## Mg2CdZnTe4 [P3m1], Li substituting for Zn, 1 in 4
DFT (PBEsol) results
lattice constant a: 4.487 Å
lattice constant c: 14.82 Å
mean distance from the doped site to its 4 nearest neighbours: 2.739 Å
change in volume per atom: 0.224 %

## Ni₂HfTiO₆ [R3], antimony dopant on a nickel site (SbNi) (site 2 of 2), substitution level 1/8
DFT (PBE) results
lattice constant a: 5.261 Å
lattice constant c: 14.16 Å
mean distance from the doped site to its 6 nearest neighbours: 2.261 Å
change in volume per atom: 4.120 %

## ordered Sn₁.₅Ge₀.₅C [P3m1], boron dopant on a carbon site (BC) (site 1 of 4), 8.33% B doping
rev-vdW-DF2 results
lattice constant a: 3.783 Å
lattice constant c: 19.50 Å
mean distance from the doped site to its 4 nearest neighbours: 2.286 Å
change in volume per atom: 0.297 %

## Mn [Fm3̄m]
DFT (PBE) results
remark: doubtful
lattice constant a: 3.501 Å
density: 8.502 g/cm³
mean distance to the nearest neighbour: 2.476 Å
shortest distance between two atoms: 2.476 Å
observed: Mn (cubic complex, I-43m): density = 7.47 g/cm³ (298 K)

## SiO2 [Ima2]
DFT (PBE) results
lattice constant a: 9.846 Å
lattice constant b: 8.697 Å
lattice constant c: 5.180 Å

## Cu₇Zn [P2/m]
DFT (PBEsol) results
lattice constant a: 4.372 Å
lattice constant b: 2.558 Å
lattice constant c: 8.407 Å

## As [Cmce]
r²SCAN+D3(BJ) results
lattice constant a: 3.649 Å
lattice constant b: 11.08 Å
lattice constant c: 4.617 Å
density: 5.331 g/cm³
mean distance to the nearest neighbour: 2.472 Å
mean spacing of the layers: 5.541 Å
observed: a = 3.64, b = 11.09, c = 4.46 Å (orthorhombic black-phosphorus type, X-ray diffraction, on the paper's own axes), density = 5.577 g/cm³ (arsenolamprite, calculated from X-ray cell)

## ε-InSe, (0001) biaxial strain, ε∥ = -2%
PBE+D3(BJ) results
lattice constant a: 3.944 Å
lattice constant c: 16.80 Å
observed: unstrained InSe (P-6m2): a = 4.005, c = 16.64 Å (X-ray diffraction)

## Al₂NP [R3m], indium dopant on an aluminum site (InAl) (4-fold site), substitution level 1/14
PBE+D3(BJ) results
lattice constant a: 3.461 Å
lattice constant c: 17.53 Å
mean distance from the doped site to its nearest neighbour: 2.198 Å
change in volume per atom: 1.975 %

## PtPdS4 [P2/m], Sn substituting for Pt, 1 in 4
rev-vdW-DF2 results
lattice constant a: 4.962 Å
lattice constant b: 3.597 Å
lattice constant c: 6.216 Å
mean distance from the doped site to its 6 nearest neighbours: 2.562 Å
change in volume per atom: 5.305 %

## ZnGa₂S₂Se₂ [Cmm2]
DFT-LDA results
lattice constant a: 7.381 Å
lattice constant b: 7.519 Å
lattice constant c: 5.342 Å

## LaGdO3 [P3m1], under +1% of biaxial strain in the (0001) plane
DFT (PBE) results
lattice constant a: 3.884 Å
lattice constant c: 6.002 Å

## MoSSe [Cm], V substituting for Mo (next to 2 S and 4 Se), 1 in 8
PBE+D3(BJ) results
lattice constant a: 25.23 Å
lattice constant b: 3.218 Å
lattice constant c: 5.569 Å
mean distance from the doped site to its 6 nearest neighbours: 2.426 Å
change in volume per atom: -0.836 %

## MoSTe [P3m1]
PBE+D3(BJ) results
lattice constant a: 3.318 Å
lattice constant c: 25.70 Å

## GaAlO₃ [R3], germanium dopant on a gallium site (GeGa) (6-fold site), substitution level 1/8
DFT (PBE) results
lattice constant a: 5.021 Å
lattice constant c: 13.68 Å
mean distance from the doped site to its 6 nearest neighbours: 2.091 Å
change in volume per atom: 1.271 %

## Ba₂SrSn₃O₉ [P4/mmm], vanadium dopant on a tin site (site 1 of 2), substitution level 1/6
DFT (PBEsol) results
lattice constant a: 4.083 Å
lattice constant c: 12.17 Å
mean distance from the doped site to its 6 nearest neighbours: 1.951 Å
change in volume per atom: -2.130 %

## Fe₂Co₃Ni₃ [P4̄m2], palladium dopant on a nickel site (PdNi) (next to 4 Co, 4 Fe and 4 Ni), 16.7% Pd doping
DFT (PBE) results
lattice constant a: 3.613 Å
lattice constant c: 6.995 Å
mean distance from the doped site to its 12 nearest neighbours: 2.563 Å
change in volume per atom: 3.120 %

## RuIn2 [Fddd]
DFT (PBEsol) results
lattice constant a: 5.187 Å
lattice constant b: 8.787 Å
lattice constant c: 9.463 Å

## InAl₂P₃ [P3m1]
r2SCAN meta-GGA results
lattice constant a: 3.967 Å
lattice constant c: 9.741 Å
density: 3.273 g/cm³
mean distance to the nearest neighbour: 2.391 Å
shortest distance between two atoms: 2.351 Å

## ordered Sn₀.₇₅Si₀.₂₅ [P4̄m2]
DFT (PBEsol) results
lattice constant a: 4.418 Å
lattice constant c: 6.300 Å
density: 5.190 g/cm³
mean distance to the nearest neighbour: 2.676 Å
mean distance from Sn to its 4 nearest neighbours: 2.741 Å

## CoCO3 [R-3c], B substituting for C, 12.5% B
r2SCAN meta-GGA results
remark: not the ground state
lattice constant a: 4.647 Å
lattice constant c: 14.72 Å
mean distance from the doped site to its 3 nearest neighbours: 1.377 Å
change in volume per atom: -0.751 %

## Ge₅Si₉ [C2], magnesium dopant on a silicon site (MgSi) (site 4 of 5), 5.56% Mg doping
DFT (PBE) results
lattice constant a: 12.48 Å
lattice constant b: 5.632 Å
lattice constant c: 8.856 Å
mean distance from the doped site to its 4 nearest neighbours: 2.586 Å
change in volume per atom: 1.810 %

## SnSSe [P3m1]
PBE+D3(BJ) results
lattice constant a: 3.750 Å
lattice constant c: 23.73 Å

## A15 V₃Ga, mercury dopant on a gallium site (Hg_Ga), 12.5% Hg doping
DFT (PBE) results
lattice constant a: 4.807 Å
mean distance from the doped site to its 12 nearest neighbours: 2.773 Å
change in volume per atom: 1.286 %

## ThHf₂O₆ [P3̄1m], nitrogen dopant on an oxygen site (NO), 16.7% N doping
r2SCAN meta-GGA results
lattice constant a: 5.494 Å
lattice constant c: 4.961 Å
mean distance from the doped site to its 3 nearest neighbours: 2.258 Å
change in volume per atom: 2.163 %

## Al₈Te₂Se₃S₃ [Cm]
r²SCAN+D3(BJ) results
lattice constant a: 16.66 Å
lattice constant b: 3.763 Å
lattice constant c: 12.97 Å
density: 3.301 g/cm³
mean distance to the nearest neighbour: 2.422 Å
β of the conventional cell: 95.95 °

## AuAg₃In₂ [Pm]
r2SCAN meta-GGA results
lattice constant a: 5.206 Å
lattice constant b: 4.852 Å
lattice constant c: 5.224 Å
density: 10.96 g/cm³
mean distance to the nearest neighbour: 2.923 Å
mean distance from Au to its 12 nearest neighbours: 2.988 Å

## InSn2 [P21]
DFT (PBE) results
lattice constant a: 4.492 Å
lattice constant b: 8.370 Å
lattice constant c: 9.101 Å
density: 6.889 g/cm³
mean distance to the nearest neighbour: 3.059 Å
β of the conventional cell: 97.00 °

## CdTiCl₆ [C2]
PBE+D3(BJ) results
lattice constant a: 6.389 Å
lattice constant b: 11.05 Å
lattice constant c: 6.179 Å
density: 3.032 g/cm³
mean distance to the nearest neighbour: 2.391 Å
β of the conventional cell: 110.5 °

## β-Si₃N₄ [P6₃/m], oxygen dopant on a nitrogen site (ON) (site 1 of 2), 3.12% O doping
DFT (PBEsol) results
lattice constant a: 7.618 Å
lattice constant c: 2.928 Å
mean distance from the doped site to its 3 nearest neighbours: 1.804 Å
change in volume per atom: 0.350 %

## hafnon (HfSiO₄)
DFT (PBEsol) results
lattice constant a: 6.561 Å
lattice constant c: 5.961 Å
density: 7.003 g/cm³
mean distance to the nearest neighbour: 1.710 Å
mean distance from Hf to its 8 nearest neighbours: 2.176 Å
observed: a = 6.58, c = 5.98 Å (hafnon, zircon type, X-ray diffraction), density = 7 g/cm³ (hafnon, zircon type)

## ordered InSb₀.₇₅P₀.₂₅ [P4̄3m], zinc dopant on an indium site (ZnIn), substitution level 1/16
DFT (PBE) results
lattice constant a: 6.429 Å
mean distance from the doped site to its 4 nearest neighbours: 2.625 Å
change in volume per atom: -1.696 %